Computed values

formula & symmetry & case & method & calculated band gap E$_{g}$ [eV] & expt. \\
\hline
C2 Hf1 N1 Ti2(110) slab & I4mm, no. 107 & 4.4 Å film & HSE06 & 0.00 & - \\
Fe1 Ni3 & Fmmm, no. 69 & - & HSE06 & 0.00 & - \\
Ag1 Ti4 Zn1 & - & film with its surfaces parallel to the (110) planes, about 8 Å thick, with Au for the outermost Ag & HSEsol & 0.00 & - \\
Co2 Ga5 Sr1(100) slab & Immm, no. 71 & 9.9 Å film & HSE06 & 0.00 & - \\
Si4 Ti2 V3(010) slab & P2$_{1}$/c, no. 14 & 6.4 Å film & HSE06 & 0.00 & - \\
Mo1 S3 Se1 W1 & Pm, no. 6 & freestanding sheet, 2 layers & PBE0@PBE & 2.44 & - \\
CsCuAs & C2/m & - & N12 & 0.00 & - \\
ordered InP$_{0.6}$As$_{0.4}$(100) slab & C2, no. 5 & 18.8 Å film & rSCAN & 1.01 & InP0.6As0.4 (alloy, F-43m): band gap 0.93 eV (film, 4 K, photoluminescence) \\